| Crystal | Space group | System | Theory | Remark | Result | experiment |
|---|---|---|---|---|---|---|
| monoclinic PdHfS₂ (palladium hafnium sulfide) | #11 | - | r²SCAN | - | calculated density 7.69 g/cm^3; cohesion energy 5.35 eV atom⁻¹ | - |
| B37N35 | P1 | - | r²SCAN | - | heat of formation -1.3 eV atom⁻¹ | - |
| orthorhombic LiBeB₅As | #64 | - | HSE | - | calculated electronic band gap 3.1 eV | - |
| tetragonal Ba₄AcIn₂SnO₁₀ | #123 | - | GGA-PBEsol | - | calculated density 7.04 g/cm^3; energy relative to the most stable decomposition products 37 meV/atom; electronic density of states at the Fermi level N(EF) 0.07 per eV per atom | - |
| orthorhombic Zr₅N₆ (zirconium nitride) | #63 | - | r²SCAN | - | V/N 12 Å3/atom | - |
| Sc2GaAlO6 | P21/c | - | r²SCAN | - | bulk modulus K 219 GPa | - |
| tetragonal Pd₆Se (palladium selenide) | #123 | - | r²SCAN | - | bulk modulus K 157 GPa | - |
| triclinic Fe₂Cr₄O₁₅ (iron chromium oxide) | #1 | (21̄0) surface plane | r²SCAN+U+rVV10 | - | surface energy γ 0.4 J/m^2 | - |
| monoclinic Mg₂C₃ (magnesium carbide) | #12 | - | r²SCAN | - | energy separation to the next conduction band at the CBM 0.63 eV; minimum VB1–VB2 splitting over states near the VBM 0.39 eV; hole effective mass in the lightest direction 0.59 m_e; mh* along the heaviest direction 4.14 m_e; splitting between the spin-up and spin-down valence band maxima 0.00 eV; energy separation between the highest and second-highest valence bands at the VBM k-point 0.94 eV | - |
| ZnBeAlSi2N5 | P1 | - | r²SCAN | - | heat of formation -1.2 eV atom⁻¹ | - |
| monoclinic Ta-Re-Co-Al compound Ta₂ReCoAl₂ | #12 | - | r²SCAN | - | majority-minus-minority spin polarisation of the current 1 %; smallest principal plasma frequency 3.60 eV; intraband plasma frequency maximised over crystal directions 3.82 eV; product of bulk resistivity and electron mean free path 13.4 10⁻¹⁶ Ω m²; ρλ figure of merit along the optimum axis 12.8 10⁻¹⁶ Ω m²; ρλ along the worst axis 14.0 10⁻¹⁶ Ω m² | - |
| InPa2O6 | P-3m1 | (0001) surface | r²SCAN+rVV10 | may be polar | surface energy γ 1.3 J/m^2 | - |
| CuInHfS4 | P4122 | - | r²SCAN+rVV10 | - | calculated density 5.66 g/cm^3; energy relative to the most stable decomposition products 15 meV/atom; cohesion energy 4.80 eV atom⁻¹ | - |
| triclinic Rb₈Mo₃O₁₂(AsO₄) | #2 | - | r²SCAN | the magnetic order is undecided | largest atomic magnetic moment 0.43 Bohr magnetons; μ0M 0.02 T; energy by which FM order is favored over the best competing order 0.0 meV per magnetic atom | - |
| HgPdO2 | P21/c | - | r²SCAN+rVV10 | - | shear modulus G 24 GPa; Young's modulus (Y) 66 GPa | - |
| rhombohedral YZrN₂ (yttrium zirconium nitride) | #166 | dilute-limit O incorporation | r²SCAN | - | solution energy of O on the N site -6.35 eV; enthalpy of solution of O substituting for N at the solubility limit 0.08 eV; O_N defect relaxation volume ΔV_rel -1.4 Å^3 | - |
| ReI3 | P21/m | - | HSE | - | calculated minimum direct band gap 1.36 eV; calculated band gap with SOC 1.27 eV | - |
| Sn2SbTe | R-3m | - | r²SCAN+rVV10 | - | heat of formation -0.1 eV atom⁻¹ | - |
| trigonal NiGa₂Se₄ (nickel gallium selenide) | #164 | - | r²SCAN | - | bulk modulus K 28 GPa | - |
| monoclinic MgWO₄·H₂O | #14 | - | r²SCAN | - | net magnetic moment μ 0.0 Bohr magnetons per atom | - |
| tetragonal Mn₂WO₆ (manganese tungsten oxide) | #136 | - | r²SCAN+U | - | bulk modulus K 183 GPa | - |
| tetragonal Zr₄NbGe₃ (zirconium niobium germanide) | #140 | - | r²SCAN | - | heat of formation -0.8 eV atom⁻¹ | - |
| Mg3Zn2O5 | I4/mmm | - | r²SCAN | - | heat of formation -2.4 eV atom⁻¹ | - |
| monoclinic Na₃NbO₄ (sodium niobium oxide) | #13 | - | HSEsol | - | heat of formation -2.3 eV atom⁻¹ | - |
| orthorhombic SnS (tin sulfide) | #62 | - | QSGW | - | calculated electronic band gap 1.2 eV | band gap = 1.16 eV (orthorhombic (GeS-type, Pnma), single crystal, 20 K, x-polarised optical absorption) |
| rhombohedral CrSn₆Ge₆Te₁₃(101̄1) surface | #146 | - | r²SCAN | - | surface energy γ 0.2 J/m^2 | - |
| LiSc2Ti2N5 | C2 | - | HSE | - | V/N 10 Å3/atom | - |
| tetragonal Ca₈NbMo₇O₃₂ (calcium niobium molybdenum oxide) | #81 | - | r²SCAN+U | - | heat of formation -2.7 eV atom⁻¹ | - |
| rocksalt YN | #225 | - | r²SCAN | - | heat of formation -2.0 eV atom⁻¹ | formation enthalpy = -1.55 eV/atom (fcc, 298 K) |
| V6O11F | Amm2 | - | r²SCAN | - | bulk modulus K 213 GPa | - |
| tetragonal CsSc₁₉C₁₄ (cesium scandium carbide) | #87 | - | r²SCAN | - | surface energy γ of the lowest-energy face in its most stable termination 0.71 J/m^2 | - |
| hexagonal Ti-Fe-Al compound Ti₂Fe₃Al | #194 | - | r²SCAN | - | heat of formation -0.3 eV atom⁻¹ | - |